As2 La1 Ni2 Zn1 in No. 164 (constrained to the MgLaNi2As2 lattice) was studied in LDA (VWN), where its density of states within about 0.2 eV of the Fermi level equals 0.657 states/eV per atom.
Within AM05, Mo2AlC MAX phase is found to have a density of states within about 0.2 eV of the Fermi level of 0.488 states/eV per atom.
Within HSE06 hybrid DFT, C5 Ge2 Sn1 in No. 160 is found to have a density of states within about 0.2 eV of the Fermi level of 0.047 states/eV per atom.
Experimentally, Mo (Im-3m) has a product of resistivity and mean free path of 6.2 10⁻¹⁶ Ω m² (film, 295 K, by Fuchs' model, Fuchs-Sondheimer fit of resistivity against thickness). Experimentally, unstrained Mo (Im-3m) has a plasma energy of 7.5 eV. Within r2SCAN-L, Mo in Im-3m (+3% uniaxial strain along [001]) is found to have a density of states within about 0.2 eV of the Fermi level of 0.643 states/eV per atom, a mean Fermi velocity of 7.553 10⁵ m/s, a Drude plasma energy (mean over directions) of 8.284 eV, a Drude plasma energy (in the basal plane) of 8.309 eV, a Drude plasma energy (along c) of 8.233 eV and a resistivity times mean free path, ρλ (mean over directions) of 6.255 10⁻¹⁶ Ω m².
Within r2SCAN meta-GGA, Co1 Ga3 La1 in No. 107 is found to have a density of states within about 0.2 eV of the Fermi level of 0.755 states/eV per atom, a Drude plasma energy (mean over directions) of 4.126 eV, a Drude plasma energy (in the basal plane) of 4.427 eV, a Drude plasma energy (along c) of 3.446 eV, a resistivity times mean free path, ρλ (mean over directions) of 11.97 10⁻¹⁶ Ω m² and a resistivity times mean free path, ρλ (in the basal plane) of 10.16 10⁻¹⁶ Ω m².
Within DFT (PBEsol), Ni1 Ta1 in No. 123 (constrained to the TaPt lattice) is found to have a density of states within about 0.2 eV of the Fermi level of 1.006 states/eV per atom, a mean Fermi velocity of 3.880 10⁵ m/s and a largest spin moment on one atom of 0.000 μB.
Within rev-vdW-DF2, BaAuGe3 in I4mm is found to have a density of states within about 0.2 eV of the Fermi level of 0.274 states/eV per atom.
Hf1 Mn1 Pt1 Ti1 in No. 99 was studied in r2SCAN+rVV10, where its density of states within about 0.2 eV of the Fermi level equals 0.549 states/eV per atom and its mean Fermi velocity equals 4.211 10⁵ m/s.
Within r2SCAN-L, Ta3NbW2 in P4/mmm is found to have a density of states within about 0.2 eV of the Fermi level of 1.003 states/eV per atom.
Within r2SCAN meta-GGA, Lu3 Mg1 O1 in No. 47 is found to have a density of states within about 0.2 eV of the Fermi level of 0.644 states/eV per atom, a Drude plasma energy (mean over directions) of 3.596 eV and a resistivity times mean free path, ρλ (mean over directions) of 16.84 10⁻¹⁶ Ω m².
Within HISS, C1 Mo1 N1 Ti1 in No. 25 is found to have a density of states within about 0.2 eV of the Fermi level of 0.394 states/eV per atom and a mean Fermi velocity of 3.390 10⁵ m/s.
ordered Hf0.5Zr0.5Zn in No. 123 was studied in SCAN+rVV10, where its density of states within about 0.2 eV of the Fermi level equals 0.244 states/eV per atom and its mean Fermi velocity equals 3.511 10⁵ m/s.
Within DFT-LDA, Ge1 Ni2 in No. 194 (under biaxial strain of +2% in the (0001) plane, other dimensions fixed) is found to have a density of states within about 0.2 eV of the Fermi level of 0.605 states/eV per atom, an energy relative to the unstrained cell of 14.55 meV/atom and a mean in-plane stress, positive in tension of 10.09 GPa.
Within LDA (VWN), Ag1 Mo3 in No. 71 is found to have a density of states within about 0.2 eV of the Fermi level of 0.811 states/eV per atom and a mean Fermi velocity of 3.983 10⁵ m/s.
Within DFT (PBEsol), Mg1 Ru1 Sc2 in No. 123 (at p = 1.5 GPa) is found to have a density of states within about 0.2 eV of the Fermi level of 0.553 states/eV per atom and a mean Fermi velocity of 3.267 10⁵ m/s.
Within WC, Nb2 Pt1 in No. 140 is found to have a density of states within about 0.2 eV of the Fermi level of 0.964 states/eV per atom.
Within rVV10, Co1 I1 Te1 in No. 59 (+2.4% uniaxial deformation along [100], cell otherwise fixed) is found to have a density of states within about 0.2 eV of the Fermi level of 0.513 states/eV per atom, an energy relative to the unstrained cell of 5.403 meV/atom and a uniaxial stress, positive in tension of 2.605 GPa.
Ga3 La1 Pd2 in No. 191 (constrained to the LaCu2Ga3 lattice) was studied in LDA (VWN), where its density of states within about 0.2 eV of the Fermi level equals 0.465 states/eV per atom.
Within r2SCAN meta-GGA, Ni1 Pd5 in No. 123 is found to have a density of states within about 0.2 eV of the Fermi level of 1.124 states/eV per atom, a spin polarisation near the Fermi level of -56.52 % and a largest spin moment on one atom of 1.099 μB.
TiP-type ZrAs was studied in LDA (VWN), where its density of states within about 0.2 eV of the Fermi level equals 0.330 states/eV per atom.
N1 Ti6 in No. 162 was studied in DFT-LDA, where its density of states within about 0.2 eV of the Fermi level equals 0.879 states/eV per atom.
Al1 Ga1 La1 Y1 in No. 38 was studied in r2SCAN meta-GGA, where its density of states within about 0.2 eV of the Fermi level equals 0.688 states/eV per atom, its mean Fermi velocity equals 2.520 10⁵ m/s, its Drude plasma energy (mean over directions) equals 2.244 eV and its resistivity times mean free path, ρλ (mean over directions) equals 28.27 10⁻¹⁶ Ω m².
Co1 Pt1 Si4 in No. 123 (at p = 12 GPa) was studied in HISS+SOC, where its density of states within about 0.2 eV of the Fermi level equals 0.176 states/eV per atom.
Within HSEsol, hexagonal Ni3Sn is found to have a density of states within about 0.2 eV of the Fermi level of 0.325 states/eV per atom.